{"formula": "hexagonal Mg3Yb4H14", "sg": "#189", "xc": "r2SCAN shifted to the HSE06 gap", "RI at 589 nm (polarization ⊥ c)": 2.88, "refractive index n_c at 589 nm": 2.92}
{"formula": "monoclinic FeCaGe2O6", "sg": "#14", "xc": "r2SCAN+U", "m_e* [m₀]": 0.41}
{"formula": "monoclinic Rh3La6C", "sg": "#14", "xc": "r²SCAN", "bulk resistivity times mean free path along the axis where the product is largest [×10⁻¹⁶ Ω m²]": 40.6}
{"formula": "orthorhombic ZrAsP", "sg": "#62", "xc": "r²SCAN", "real part of the relative permittivity at 633 nm": 15, "imaginary dielectric function ε_2(633 nm)": 18}
{"formula": "cubic AgY", "sg": "#221", "xc": "r²SCAN", "average volume per atom [A^3/atom]": 24, "experiment": "volume 23.52 Å³/atom (diffraction)"}
{"formula": "Sc3HfAs4", "sg": "Cmmm", "xc": "r²SCAN", "plasma energy ħω_p [eV]": 4.12, "rms band velocity at the Fermi level [×10⁵ m/s]": 7.63, "electrical resistivity times electron MFP [×10⁻¹⁶ Ω m²]": 22.3, "ħω_p,min [eV]": 4.09, "maximum plasma frequency [eV]": 4.18, "figure of merit ρλ along the optimal transport axis [×10⁻¹⁶ Ω m²]": 21.8}
{"formula": "cubic BiLa3N", "sg": "#221", "xc": "r2SCAN+rVV10", "mean Bader effective charge Q_B of La [e]": 1.22, "mean Bader effective charge Q_B of Bi [e]": -1.81, "mean Bader effective charge Q_B of N [e]": -1.86}
{"formula": "tetragonal AgNi3Hf2", "sg": "#99", "xc": "r²SCAN", "reflectivity (450 nm) [%]": 47, "reflectivity (550 nm) [%]": 41, "reflectivity (633 nm) [%]": 41, "reflectivity (650 nm) [%]": 41}
{"formula": "orthorhombic AuPtCa2", "sg": "#38", "xc": "r²SCAN", "K_0 [GPa]": 62}
{"formula": "trigonal Hf6O", "sg": "#162", "xc": "r²SCAN", "imaginary part of the interband dielectric function at 0.5 eV": 31, "imaginary part of the interband dielectric function at 0.75 eV": 43, "imaginary part of the interband dielectric function at 1 eV": 33, "imaginary part of the interband dielectric function at 1.25 eV": 27, "imaginary part of the interband dielectric function at 1.5 eV": 23, "imaginary part of the interband dielectric function at 2 eV": 21}
{"formula": "orthorhombic AgSbSCl2", "sg": "#63", "xc": "r2SCAN+rVV10", "main component V_zz of the EFG tensor at Ag [×10²¹ V/m²]": -13.8, "Ag quadrupolar asymmetry parameter η_Q": 0.26, "main component V_zz of the EFG tensor at Sb [×10²¹ V/m²]": 19.4, "Sb quadrupolar asymmetry parameter η_Q": 0.76, "unsigned quadrupole coupling constant (QCC) of Sb [MHz]": 254, "highest nuclear quadrupole resonance frequency of antimony [MHz]": 70.0}
{"formula": "monoclinic NpRhRbSe3", "sg": "#11", "xc": "r2SCAN+rVV10", "centroid of the occupied Np 5f PDOS (E_F = 0) [eV]": -0.76, "Se 4p electron count per atom (filled states)": 4.5, "centroid of the occupied Se 4p PDOS (E_F = 0) [eV]": -3.08}